Calculated properties

Calculations on cubic Co4AlFe3 [Im-3m] with LDA yield a highest spin magnetic moment among all atomic sites of 2.518 μ_B and a ΔH_mix relative to CoFe (Pm-3m) and CoAl (Pm-3m) of 13.79 meV per atom. With GGA-PBE, we obtain for the point defect P_O (5-fold site) in monoclinic ordered Rb0.5Na0.5HO [Pm] (1 in every 12, with +1% equibiaxial strain parallel to (001) in the ordered crystal's frame) (remark: doubtful) a highest spin magnetic moment among all atomic sites of 0.082 μ_B. With PBE+U, we obtain for a (001)-oriented rutile VO2 surface (7.0 Å slab) a highest spin magnetic moment among all atomic sites of 1.230 μ_B. With GGA-PBE, we obtain for a (100)-oriented orthorhombic HfVO4 surface [Cmmm] (6.5 Å slab) a highest spin magnetic moment among all atomic sites of 1.151 μ_B. In experiments on CrSiTe3 (R-3), the ordered moment is 2.8 μB (rhombohedral van der Waals layered, single crystal, for Cr, 2 K, isothermal magnetization). Calculations on rhombohedral CrSiTe3 [R-3] with HSE yield a highest spin magnetic moment among all atomic sites of 3.396 μ_B. With GGA-PBEsol, we obtain for Li2FeP2S6 [P312] a highest spin magnetic moment among all atomic sites of 3.295 μ_B. Measurements on CrCl3 (R-3) find an ordered moment of 2.86 μB (single crystal, for Cr, 5.5 K, single-crystal neutron diffraction). Calculations on rhombohedral CrCl3 [R-3] with optB88-vdW yield a highest spin magnetic moment among all atomic sites of 2.938 μ_B. Calculations on rhombohedral MnHfO3 [R3c] with r2SCAN+rVV10 yield a highest spin magnetic moment among all atomic sites of 3.979 μ_B. Calculations on monoclinic Ba2H6CoO6 [P2_1/c] with GGA-PBE yield a highest spin magnetic moment among all atomic sites of 2.436 μ_B. Calculations on the point defect Fe_Mo in a sheet of MoS2 (site fraction 1/12) with GGA-PBE yield a highest spin magnetic moment among all atomic sites of 1.177 μ_B. Calculations on rhombohedral ordered Ge0.5Si0.5CrTe3 [R3] with rVV10 yield a highest spin magnetic moment among all atomic sites of 2.999 μ_B. With HSE, we obtain for elpasolite Cs2KCrF6 a highest spin magnetic moment among all atomic sites of 2.858 μ_B.